Calculated properties

Q: What does r²SCAN give for LiCaFeAs2 (P4/nmm)?
A: The volume per atom is 18.1 Å³ per atom.

Q: What does r²SCAN give for NaCdP (#129)?
A: The volume per atom is 22.1 Å³ per atom.

Q: What does r²SCAN give for TaBe3B (#221)?
A: The volume per atom is 9.8 Å³ per atom.

Q: What does r2SCAN+rVV10 give for NaSiBO4 (#161)?
A: The volume per atom is 13.3 Å³ per atom.
Experimentally, NaSiBO4 (P63) has a volume of 10.25 Å³/atom (diffraction).

Q: What does r2SCAN+rVV10 give for Cs7RbTe2S10 (#1)?
A: The volume per atom is 34.0 Å³ per atom.

Task: estimate the r²SCAN result for NiSi3P4 (I-42m).
Answer: volume per atom 17.3 Å³ per atom
When it is measured, the volume is 17.22 Å³/atom (diffraction).

Task: estimate the r2SCAN+rVV10 result for NaHgSb (#194).
Answer: volume per atom 28.2 Å³ per atom

Task: estimate the r²SCAN result for half-Heusler TiPtSb.
Answer: volume per atom 20.2 Å³ per atom

Task: estimate the PBEsol result for Cs3Ag3As2 (R-3m).
Answer: volume per atom 31.7 Å³ per atom

Q: What does PBEsol give for rutile-type ZrO2?
A: The volume per atom is 12.7 Å³ per atom.
In the lab, ZrO2 (P21/c) shows a volume of 11.73 Å³/atom (298 K, diffraction).

Task: estimate the PBEsol result for RuCu2AlSi (#129).
Answer: volume per atom 12.2 Å³ per atom

Q: What does r²SCAN give for brezinaite (Cr3S4) (C2/m)?
A: The volume per atom is 17.3 Å³ per atom.
In experiments on it, the volume is 15.71 Å³/atom (diffraction).

Q: What does r²SCAN give for D019 MoRh3 (#194)?
A: The volume per atom is 14.0 Å³ per atom.
In experiments on it, the volume is 14.02 Å³/atom (diffraction).

Task: estimate the r²SCAN result for Pd3Pb2Se2 (#166).
Answer: volume per atom 21.7 Å³ per atom

Task: estimate the r²SCAN result for ordered FeGa0.5Al0.5 (#139).
Answer: volume per atom 12.7 Å³ per atom

Task: estimate the r2SCAN+rVV10 result for Na4SnSb3 (Fmm2).
Answer: volume per atom 26.1 Å³ per atom